[PBEsol] MoNb2HfN4 (#10): mean distance from the Hf site to its 6 nearest neighbours = 2.241 Å
[r2SCAN] CoLaBaO4 (#41): largest spin moment on one atom = 2.830 μB
[PBEsol] zincblende GaAs: lattice constant a = 5.663 Å, density = 5.290 g/cm³, mean distance to the nearest neighbour = 2.452 Å; vs measured: a = 5.653 Å (zincblende, 300 K), density = 5.32 g/cm³ (semi-insulating)
[PBE] TaNbO5 (Immm), at 3 GPa: longest distance from O to its first shell of neighbours = 2.195 Å, change in volume = -1.401 %
[PBE] NbLiO2 (#194), uniaxially strained by -3.6% along [0001]: electron effective mass = 1.55 electron masses
[PBEsol] VMoS3Te, ultrathin sheet, ε_biax = -2.4% in plane (remark: doubtful): work function = 5.83 eV
[PBEsol] PdLi (#187): resistivity times mean free path, ρλ (in the basal plane) = 7.628 10⁻¹⁶ Ω m², resistivity times mean free path, ρλ (along c) = 31.78 10⁻¹⁶ Ω m²
[MACE-MPA-0 (machine-learned potential)] NaSbO3 (Pm-3m) (remark: without LO-TO splitting): highest zone-center phonon = 716 cm⁻¹
[PBE+D3(BJ)] Re2SSe3 (#156): density = 9.664 g/cm³, mean distance to the nearest neighbour = 2.485 Å, lattice constant a = 3.164 Å, lattice constant c = 25.42 Å, mean distance from the Re site to its 6 nearest neighbours = 2.504 Å
[PBE] M'-TaYO4, pressure: 5 GPa: lattice constant a = 5.111 Å, lattice constant b = 5.424 Å, lattice constant c = 5.298 Å, density = 7.598 g/cm³, mean distance to the nearest neighbour = 1.981 Å, shortest distance from Ta to its first shell of neighbours = 1.879 Å; vs measured: TaYO4 (M' monoclinic, P2/c): density = 7.55 g/cm³ (lightly doped phosphor); TaYO4 (P2/c): a = 5.109, c = 5.296 Å (powder, synchrotron X-ray diffraction, on the paper's own axes)
[LDA] BiGaSb2Te6 (R3m): volume = 30.2 Å³ per atom
[MACE-MPA-0 (machine-learned potential)] ZnGeO2 (P4/nmm): formation energy = -1.21 eV per atom
[HSE06@PBE] AlYO3 (#167), pressure: 2 GPa: computed band gap = 7.06 eV
[rev-vdW-DF2] In2CuAg (#99): volume = 20.0 Å³ per atom
[PBEsol] ZnMgO2 (#123): density of states within about 0.2 eV of the Fermi level = 0.045 states/eV per atom
[PBEsol] AlY2Si2 (#71), (001) biaxial strain, ε = +1.5%: density of states within about 0.2 eV of the Fermi level = 0.486 states/eV per atom, energy relative to the unstrained cell = 4.874 meV/atom, mean in-plane stress, positive in tension = 2.610 GPa